DFT results

We ran MACE-MPA-0 (machine-learned potential) on cubic TiGeO4 in No. 216 and found that its energy of formation is -2.46 eV per atom.

When InGaAlSb3 in P3m1 is calculated with r2SCAN (remark: doubtful: it includes the strain energy of another functional's geometry), the energy of formation is -0.24 eV per atom.

When orthorhombic TiMnO2Br2 in No. 25 is calculated with LDA, the energy of formation is -2.10 eV per atom.

When monoclinic Bi3SbSeTe5 in No. 8 is calculated with PET-OMat-S (machine-learned potential), the energy of formation is -0.22 eV per atom.

We ran rSCAN on tetragonal ordered CsPbCl1.5Br1.5 in No. 115 (remark: doubtful: it includes the strain energy of another functional's geometry) and found that its energy of formation is -1.64 eV per atom.

We ran SevenNet-0 (machine-learned potential) on orthorhombic HfPbO3 in No. 62 and found that its energy of formation is -2.61 eV per atom.

We ran PBEsol on orthorhombic AlNiPtCo in No. 47 and found that its energy of formation is -0.47 eV per atom.

When LiFe2Tl in P63/mmc is calculated with SevenNet-l3i5 (machine-learned potential), the energy of formation is 0.37 eV per atom.

We ran PET-OMat-S (machine-learned potential) on hexagonal MgLi in No. 187 and found that its energy of formation is -0.04 eV per atom.

When trigonal SnSi4C3Ge2 in No. 156 is calculated with r2SCAN (remark: doubtful: it includes the strain energy of another functional's geometry), the energy of formation is 0.14 eV per atom.

We ran PET-OMat-S (machine-learned potential) on rhombohedral Cu2Ni2Co in No. 160 and found that its energy of formation is 0.03 eV per atom.

When orthorhombic InPt2As in No. 31 is calculated with PET-OMat-S (machine-learned potential), the energy of formation is -0.39 eV per atom.

Experimentally, Fe4N (Pm-3m) has a formation enthalpy of -10.9 kJ/mol (at 298 K). We ran PBEsol on gamma′-Fe4N in No. 221 and found that its energy of formation is -0.06 eV per atom.

When monoclinic Ni2PdZrSi4 in No. 6 is calculated with PBE (remark: doubtful: it includes the strain energy of another functional's geometry), the energy of formation is -0.45 eV per atom.

When orthorhombic VSrF6 in No. 67 is calculated with PBE+U, the energy of formation is -3.40 eV per atom.

We ran LDA on rhombohedral ordered In0.5Al1.5O3 in No. 148 and found that its energy of formation is -2.85 eV per atom.

We ran PW91 on rhombohedral ordered PtGe0.25Si0.75 in No. 160 (remark: doubtful: it includes the strain energy of another functional's geometry) and found that its energy of formation is -0.43 eV per atom.

When hexagonal SiIn in No. 186 is calculated with PBEsol, the energy of formation is 0.47 eV per atom.

When tetragonal AlPtRuTi in No. 99 is calculated with SevenNet-l3i5 (machine-learned potential), the energy of formation is -0.93 eV per atom.

When In2Al3Sb2As3 in R3m is calculated with optB88-vdW, the energy of formation is -0.31 eV per atom.

When tetragonal Li4PH in No. 88 is calculated with PBE+D3, the energy of formation is -0.59 eV per atom.

When cubic Ca3GeSe4 in No. 221 is calculated with PBE (remark: doubtful: it includes the strain energy of another functional's geometry), the energy of formation is -1.53 eV per atom.

We ran r2SCAN on trigonal ZnCdMgO3 in No. 156 and found that its energy of formation is -1.91 eV per atom.

We ran SCAN on trigonal AlTi2In3O9 in No. 164 (remark: doubtful: it includes the strain energy of another functional's geometry) and found that its energy of formation is -2.30 eV per atom.